Simulation summary

CoPd (No. 166) was studied in DFT (PBEsol), where its net magnetic moment equals 1.07 μB/atom. As measured, CoPd (phase not stated) has a saturation moment per atom of 1.16 μB.
Within HSEsol, cubic SrVO3 (spins alternating (111) planes) (remark: doubtful: a missing or small moment may come from starting with too little spin, or none) is found to have a net magnetic moment of 0.00 μB/atom.
copper thiochromite (No. 12) was studied in DFT-LDA (remark: not the ground state), where its net magnetic moment equals 0.30 μB/atom. In the lab, CuCr2S4 (normal spinel, Fd-3m) shows a saturation moment per atom of 0.654 μB.
Within r2SCAN meta-GGA, KNiHfF7 (Cmcm) is found to have a net magnetic moment of 0.20 μB/atom.
Within DFT (PBE), L12 FePt3 (Pm-3m) (remark: not the ground state) is found to have a net magnetic moment of 1.09 μB/atom. In the lab, Fe0.25Pt0.75 (alloy, Fm-3m) shows a saturation moment per atom of 0.94 μB (4.2 K, magnetization).
Within r2SCAN meta-GGA, NaLiMn3O7 (Fmmm) is found to have a net magnetic moment of 0.75 μB/atom.
Within r2SCAN meta-GGA, LiMnF3 (No. 148) (-1% biaxial strain in the (11-20) plane) is found to have a net magnetic moment of 0.00 μB/atom.
Tl2VCS (No. 187) was studied in DFT (PBE), where its net magnetic moment equals 0.19 μB/atom.